Simulation summary

- RbTlS in R3m: MACE-MPA-0 (machine-learned potential) formation energy from the elements -0.71 eV per atom
- Ca₄AsSbO in I4mm: r2SCAN formation energy from the elements -1.91 eV per atom
- ZnHg₃SSeTe₂ in Cm: PBEsol formation energy from the elements -0.25 eV per atom
- rubidium potassium zinc phosphide RbKZn₂P₂ in P3̄m1: r2SCAN formation energy from the elements -0.57 eV per atom
- In₂GaAs₂Sb in Cm: PBEsol formation energy from the elements -0.16 eV per atom
- In₄AlAs₂P₃ in Imm2: r²SCAN+rVV10+SOC (remark: doubtful: it includes the strain energy of another functional's geometry) formation energy from the elements -0.40 eV per atom
- Li3Ga3SSe5 in Cm: r2SCAN (remark: doubtful: it includes the strain energy of another functional's geometry) formation energy from the elements -0.77 eV per atom
- Pt-Cu compound PtCu₂ in Fm3̄m: TM formation energy from the elements 0.46 eV per atom
- Ti2WB2 in P4/mbm: BEEF-vdW formation energy from the elements -0.64 eV per atom
- scandium palladium phosphide ScPd₅P in P4/mmm: SevenNet-l3i5 (machine-learned potential) formation energy from the elements -0.78 eV per atom
- NaLi3TiS4 in P-43m: PBEsol formation energy from the elements -1.32 eV per atom
- gold bismuth fluoride Au₅BiF₈ in C2/m: r2SCAN formation energy from the elements -1.05 eV per atom
- Ni-Pd-Ag compound Ni₃PdAg in C2/c: SevenNet-l3i5 (machine-learned potential) formation energy from the elements 0.15 eV per atom
- zirconium trialuminide in P4/mmm: HSE06 (remark: doubtful: it includes the strain energy of another functional's geometry) formation energy from the elements -0.16 eV per atom [measured: Al3Zr (I4/mmm): formation enthalpy = -196 kJ/mol (Knudsen effusion)]
- SnSi₃CGe₃ in Amm2: PBEsol formation energy from the elements 0.37 eV per atom
- ordered Cd₀.₈Zn₀.₂Te in R3m: MACE-MPA-0+D3(BJ) (machine-learned potential) formation energy from the elements -0.35 eV per atom